DFT results

ordered GeS₀.₅Se₀.₅ (No. 166) by DFT-PBEsol → c44 72.72 GPa
Fe5Co4Mn (P4/mmm) by MACE-MPA-0 (machine-learned potential) → c44 140.7 GPa, Voigt-Reuss-Hill Poisson ratio ν_VRH 0.271, isotropic aggregate VP 6.148 km/s, isotropic aggregate VS 3.444 km/s, Debye temperature from elastic constants 504.0 K
B2 RuAl (Pm-3m) by DFT (r2SCAN) → c44 136.7 GPa, Voigt-Reuss-Hill Poisson ratio ν_VRH 0.277, isotropic aggregate VP 6.888 km/s, isotropic aggregate VS 3.828 km/s, Debye temperature from elastic constants 536.3 K [lab value: Poisson's ratio = 0.28 (polycrystal, experimental column of Table 8)]
Sr₂PbGeO₆ (No. 123) by MACE-MPA-0 (machine-learned potential) → c44 62.31 GPa, Voigt-Reuss-Hill Poisson ratio ν_VRH 0.262, isotropic aggregate VP 5.774 km/s, isotropic aggregate VS 3.278 km/s, Debye temperature from elastic constants 452.7 K
YSc₂InN₄ (No. 123) by MACE-MPA-0 (machine-learned potential) → c44 133.7 GPa, Voigt-Reuss-Hill Poisson ratio ν_VRH 0.219, isotropic aggregate VP 7.837 km/s, isotropic aggregate VS 4.700 km/s, Debye temperature from elastic constants 661.8 K
NbTi₂MoN₄ (No. 123) by MACE-MPA-0 (machine-learned potential) → c44 47.25 GPa
anatase-type tin dioxide (No. 141) by SevenNet-0 (machine-learned potential) → c44 28.69 GPa, Voigt-Reuss-Hill Poisson ratio ν_VRH 0.366, isotropic aggregate VP 5.670 km/s, isotropic aggregate VS 2.606 km/s, Debye temperature from elastic constants 360.7 K [lab value: SnO2 (P42/mnm): Poisson's ratio = 0.29 (298 K), longitudinal speed of sound = 7.046 km/s (single crystal, Voigt-Reuss-Hill average of ultrasonic elastic constants), Debye temperature = 570 K; SnO2 (rutile, P42/mnm): transverse speed of sound = 3.818 km/s (298 K, Hill average from single-crystal constants, ultrasonic pulse)]
CoCuAl₂ (No. 187) by PET-OMat-S (machine-learned potential) → c44 86.35 GPa, Voigt-Reuss-Hill Poisson ratio ν_VRH 0.259, isotropic aggregate VP 6.360 km/s, isotropic aggregate VS 3.626 km/s, Debye temperature from elastic constants 510.9 K
RuIr3O8 (R-3) by MACE-MPA-0 (machine-learned potential) → c44 117.0 GPa
CsYHf2O6 (P4/mmm) by MACE-MPA-0 (machine-learned potential) → c44 62.20 GPa, Voigt-Reuss-Hill Poisson ratio ν_VRH 0.290, isotropic aggregate VP 5.882 km/s, isotropic aggregate VS 3.201 km/s, Debye temperature from elastic constants 439.3 K
Hg2SSe (P3m1) by DFT (r2SCAN) → c44 11.49 GPa, Voigt-Reuss-Hill Poisson ratio ν_VRH 0.381, isotropic aggregate VP 3.068 km/s, isotropic aggregate VS 1.347 km/s, Debye temperature from elastic constants 149.2 K
Ni₃Fe₃Sn₂ (No. 187) by MACE-MPA-0 (machine-learned potential) → c44 50.49 GPa, Voigt-Reuss-Hill Poisson ratio ν_VRH 0.332, isotropic aggregate VP 4.817 km/s, isotropic aggregate VS 2.417 km/s, Debye temperature from elastic constants 337.9 K
In₄PAs₂Sb (No. 156) by DFT-PBEsol → c44 20.18 GPa, Voigt-Reuss-Hill Poisson ratio ν_VRH 0.306, empirical Vickers hardness estimate 3.595 GPa, isotropic aggregate VP 3.949 km/s, isotropic aggregate VS 2.089 km/s, Debye temperature from elastic constants 226.3 K
NaSnSb (No. 186) by DFT-PBEsol → c44 13.61 GPa, Voigt-Reuss-Hill Poisson ratio ν_VRH 0.278, isotropic aggregate VP 2.940 km/s, isotropic aggregate VS 1.631 km/s, Debye temperature from elastic constants 172.2 K
NbCd₃ (No. 221) by DFT-PBEsol → c44 73.41 GPa, Voigt-Reuss-Hill Poisson ratio ν_VRH 0.289, isotropic aggregate VP 4.481 km/s, isotropic aggregate VS 2.441 km/s, Debye temperature from elastic constants 304.6 K
BaCd₂CTe (No. 156) by vdW-DF-C09 → c44 30.37 GPa, Voigt-Reuss-Hill Poisson ratio ν_VRH 0.299, isotropic aggregate VP 3.653 km/s, isotropic aggregate VS 1.957 km/s, Debye temperature from elastic constants 221.9 K
Zr2NbO6 (P-3m1) by SevenNet-0 (machine-learned potential) → c44 112.3 GPa
BaSb2 (P6/mmm) by PET-MAD-S 1.6 (machine-learned potential) → c44 9.71 GPa, Voigt-Reuss-Hill Poisson ratio ν_VRH 0.349, isotropic aggregate VP 2.978 km/s, isotropic aggregate VS 1.435 km/s, Debye temperature from elastic constants 144.5 K
sulfur (S) (No. 152) by DFT (LDA) → c44 24.71 GPa, Voigt-Reuss-Hill Poisson ratio ν_VRH 0.287, isotropic aggregate VP 3.972 km/s, isotropic aggregate VS 2.171 km/s, Debye temperature from elastic constants 261.9 K [lab value: S (amorphous, glassy): Poisson's ratio = 0.379 (273 K); S (α, orthorhombic, Fddd): Debye temperature = 527 K (298 K)]
WNi2Al (Fm-3m), on the lattice of TiNi2Al by DFT-PBEsol → c44 119.2 GPa, largest atomic spin magnetic moment 0.000 μB, Voigt-Reuss-Hill Poisson ratio ν_VRH 0.393
KTlI₂ (No. 164) by MACE-MPA-0 (machine-learned potential) → c44 7.85 GPa, Voigt-Reuss-Hill Poisson ratio ν_VRH 0.276, isotropic aggregate VP 2.071 km/s, isotropic aggregate VS 1.153 km/s, Debye temperature from elastic constants 106.4 K
Ga₆Al₂NAs₇ (No. 156) by MACE-MPA-0 (machine-learned potential) → c44 28.41 GPa, Voigt-Reuss-Hill Poisson ratio ν_VRH 0.331, empirical Vickers hardness estimate 4.219 GPa, isotropic aggregate VP 4.823 km/s, isotropic aggregate VS 2.426 km/s, Debye temperature from elastic constants 288.6 K
Hf2NbMoN4 (P-6m2) by PET-OMAD-S (machine-learned potential) → c44 126.1 GPa, Voigt-Reuss-Hill Poisson ratio ν_VRH 0.294, isotropic aggregate VP 6.208 km/s, isotropic aggregate VS 3.353 km/s, Debye temperature from elastic constants 505.6 K
Cu₂GaAlO₄ (No. 164) by MACE-MPA-0 (machine-learned potential) → c44 35.17 GPa
potassium chromium disulfide (KCrS₂) (No. 166) by DFT (r2SCAN) → c44 37.44 GPa, largest atomic spin magnetic moment 2.848 μB, Voigt-Reuss-Hill Poisson ratio ν_VRH 0.236, isotropic aggregate VP 6.002 km/s, isotropic aggregate VS 3.528 km/s, Debye temperature from elastic constants 426.0 K [lab value: ordered moment = 3.04 μB (for Cr, powder neutron diffraction)]
BaMgAsCl (No. 129) by MACE-MPA-0 (machine-learned potential) → c44 5.98 GPa
ordered In₀.₈Ga₀.₂As (No. 160) by PET-MAD-S 1.6 (machine-learned potential) → c44 23.48 GPa
Mn3ZnO4 (R-3m) by MACE-MPA-0 (machine-learned potential) → c44 47.68 GPa
ordered RuGe₀.₇₅Sn₀.₂₅ (No. 146) by PET-OMat-S (machine-learned potential) → c44 62.17 GPa, Voigt-Reuss-Hill Poisson ratio ν_VRH 0.324, isotropic aggregate VP 4.915 km/s, isotropic aggregate VS 2.509 km/s, Debye temperature from elastic constants 336.4 K
PtCo₃Si₄ (No. 146) by MACE-MPA-0 (machine-learned potential) → c44 74.37 GPa, Voigt-Reuss-Hill Poisson ratio ν_VRH 0.345, isotropic aggregate VP 6.237 km/s, isotropic aggregate VS 3.031 km/s, Debye temperature from elastic constants 446.6 K
niobium arsenide (NbAs) (No. 109), cell parameters taken from NbP by DFT-PBEsol → c44 100.7 GPa, Voigt-Reuss-Hill Poisson ratio ν_VRH 0.314, isotropic aggregate VP 6.804 km/s, isotropic aggregate VS 3.545 km/s, Debye temperature from elastic constants 473.1 K [lab value: unstrained NbAs (Weyl semimetal phase, I41md): Debye temperature = 450 K (single crystal, calorimetric, thermal relaxation calorimetry)]
In₂Ga₂AlP₅ (No. 160) by GFN1-xTB (tight binding) → c44 28.68 GPa, Voigt-Reuss-Hill Poisson ratio ν_VRH 0.300, empirical Vickers hardness estimate 4.894 GPa, isotropic aggregate VP 5.401 km/s, isotropic aggregate VS 2.886 km/s, Debye temperature from elastic constants 335.0 K